Computed values

Crystal; Symmetry; Functional; Remark; Result; measured
Rb2PuCl5; Pnma; r2SCAN+rVV10; -; "calculated least direct gap 0.96 eV; calculated band gap with spin-orbit coupling 0.78 eV"; -
UTl2Br5Cl; I4mm, no. 107; r2SCAN+rVV10; -; "calculated least direct gap 0.69 eV; calculated band gap with spin-orbit coupling 0.77 eV"; -
AuYSrTe2Se; Cmcm, no. 63; HSE06; -; "calculated least direct gap 1.47 eV; calculated band gap with spin-orbit coupling 1.25 eV; calculated least direct gap with spin-orbit coupling 1.32 eV"; -
Sn2UTl3Se6; C2/m, no. 12; r2SCAN+rVV10; -; "calculated least direct gap 0.93 eV; calculated band gap with spin-orbit coupling 0.78 eV"; -
HgB4O6F2; P-1, no. 2; HSE06; -; "calculated least direct gap 5.13 eV; calculated band gap with spin-orbit coupling 4.95 eV; calculated least direct gap with spin-orbit coupling 5.09 eV"; -
Cs2Co3N24; P2_1/c, no. 14; HSE06; -; calculated least direct gap 3.57 eV; -
Sr6AsP2I3; C2/m, no. 12; r2SCAN+rVV10; -; "calculated least direct gap 1.89 eV; calculated band gap with spin-orbit coupling 1.74 eV"; -
CoPTe; Pca21; HSE06; -; "calculated least direct gap 1.30 eV; calculated band gap with spin-orbit coupling 1.01 eV; calculated least direct gap with spin-orbit coupling 1.18 eV"; -
Ta2Mn4O9; P-3c1, no. 165; HSE06; -; "calculated least direct gap 4.12 eV; calculated band gap with spin-orbit coupling 4.10 eV"; band gap = 3.5 eV (powder, UV-vis diffuse reflectance)
EuCl3; P2_1/m, no. 11; HSE06; -; calculated least direct gap 1.52 eV; -
cubic AlNdO3; -; HSE06; 4f levels left out; calculated least direct gap 4.80 eV; -
TaRb5S4F2; Amm2, no. 38; HSE06; -; "calculated least direct gap 4.03 eV; calculated band gap with spin-orbit coupling 4.01 eV; calculated least direct gap with spin-orbit coupling 4.01 eV"; -